First-principles data

When orthorhombic NbNi6V in #25 is calculated with r²SCAN, the C44 is 88.5 GPa, the C55 is 74.0 GPa and the C66 is 51.2 GPa. When tetragonal B2NiO4 in #122 is calculated with r²SCAN+U, the energy above the ground-state hull is 31 meV/atom and the density is 3.79 g/cm³. When monoclinic O6P2Pb in #14 is calculated with r²SCAN, the computed min. direct gap (incl. SOC) is 4.60 eV. We ran r²SCAN+U on tetragonal AlCoFeO4 in #76 and found that its electron effective mass along c is 6.2 m_e. When tetragonal Cl6NbTl2 in #139 is calculated with r²SCAN+rVV10, the ΘCW is -29 K. When rhombohedral C2FeO6Rb in #148 is calculated with r²SCAN+U, the conduction-band effective mass is 7.60 m_e. When Au6GaGe in P-1 is calculated with r²SCAN, the average net Bader charge per Au atom is -0.22 e, the average net Bader charge per Ga atom is 0.77 e and the average net Bader charge per Ge atom is 0.53 e. When Cs6Au2I2Cl in C2/m is calculated with r²SCAN+rVV10, the DOS at EF with SOC is 0.08 per eV per atom. We ran r²SCAN on La3Ni2IrZn3 in P-62m and found that its rigidity modulus is 27.4 GPa, its Young's modulus (Y) is 73.8 GPa, its Poisson's ratio is 0.34, its density is 8.41 g/cm³, its bulk modulus is 78.5 GPa and its universal anisotropy factor AU is 0.38. We ran r²SCAN on SrHfPt in P4/nmm and found that its rigidity modulus is 26.1 GPa, its Young's modulus (Y) is 68.4 GPa, its Poisson's ratio is 0.31, its density is 9.40 g/cm³, its bulk modulus is 56.6 GPa and its universal anisotropy factor AU is 0.56. When La2CoRuAl6 in Fm-3m is calculated with r²SCAN, the density is 5.01 g/cm³. We ran r²SCAN+U on orthorhombic La3Ni2O8Sr in #38 and found that its density of states effective mass for electrons is 3.0 m_e, its electron effective density of states (Nc) at room temperature is 1.3e+20 per cm³, its energy offset of the next same-spin conduction band is 3.16 eV, its exchange splitting between the conduction band minima of the two spin channels is 1.46 eV, its hole mass is 0.70 m_e and its valence band DOS mass is 2.3 m_e. When tetragonal AuCuF4 in #140 is calculated with r²SCAN, the ΔHf is -1.25 eV/atom. We ran HSE06 on Li3Mn2HfSe6 in C2/m and found that its computed Eg (one spin channel) is 2.12 eV. We ran r²SCAN+rVV10 on the 189Os Mössbauer spectrum of KOsONCl5 in P21/m and found that its osmium isomer shift δIS (rel. to Ir-189 source) is 0.14 mm/s. When monoclinic O10P2PuRa2 in #12 is calculated with r²SCAN+U, the EFG Vzz (Ra) is 14.4 ×10²¹ V/m², the quadrupole asymmetry parameter for radium is 0.23, the EFG Vzz (P) is -2.59 ×10²¹ V/m² and the quadrupole asymmetry parameter for phosphorus is 0.85. We ran r²SCAN on monoclinic Ga2In2La3 in #12 and found that its occupation n_5d per La atom is 2.0, its mean energy of the filled lanthanum 5d states measured from the Fermi level is -1.55 eV, its occupation n_4f per La atom is 0.1, its mean energy of the filled lanthanum 4f states measured from the Fermi level is -1.18 eV, its occupation n_5s per In atom is 1.1 and its mean energy of the filled indium 5s states measured from the Fermi level is -5.34 eV. We ran r²SCAN on orthorhombic Cu4LaO8Sr3 in #26 and found that its Neel temperature is 284 K, its T_ord (mean field) is 429 K, its ΘCW is -293 K, its magnon band width is 714 meV, its spin-wave velocity vsw (maximum) is 140 km s⁻¹ and its min. magnon speed is 80 km s⁻¹. We ran r²SCAN+rVV10 on monoclinic AgI4K2 in #11 and found that its minimum Ag–I interatomic distance is 2.75 Å and its minimum K–I interatomic distance is 3.49 Å. We ran r²SCAN+rVV10 on orthorhombic LiRbSb2Se4 in #63 and found that its abs(CQ) for Li is 0.104 MHz, its highest pure quadrupole resonance frequency of lithium is 0.055 MHz, its EFG Vzz (Sb) is 1.54 ×10²¹ V/m², its quadrupole asymmetry parameter for antimony is 0.78, its abs(CQ) for Sb is 20.2 MHz and its highest pure quadrupole resonance frequency of antimony is 5.55 MHz. We ran r²SCAN+U on VSiO(PO4)2 in P4/ncc and found that its density of states effective mass for electrons is 13 m_e, its electron effective density of states (Nc) at room temperature is 1.2e+21 per cm³, its energy offset of the next same-spin conduction band is 0.00 eV, its valence band DOS mass is 21 m_e, its effective density of states for holes at room temperature is 2.5e+21 per cm³ and its splitting between the top valence band and the next same-spin band is 0.00 eV. We ran r²SCAN+U+rVV10 on KTi2Br7 in P21/m and found that its abs(CQ) for Ti is 36.8 MHz and its highest pure quadrupole resonance frequency of titanium is 7.89 MHz. We ran HSE06 on charge-disproportionated CaFeO3 and found that its largest unsigned sphere-projected magnetic moment among iron sites is 3.74 μB. When CaFeO3 (P21/c) is measured, the ordered moment is 3.5 μB (for Fe, the larger of two sites' moments, by neutron diffraction). We ran r²SCAN on orthorhombic CoNbRu2 in #38 (remark: metallic, and in good metals electrons carry most of the heat) and found that its bulk modulus divided by modulus of rigidity is 2.53, its P-wave velocity VP is 5.90 km s⁻¹, its shear sound velocity is 3.00 km s⁻¹, its average acoustic velocity is 3.36 km s⁻¹, its θD is 416 K and its κ_min is 1.1 W/m-K.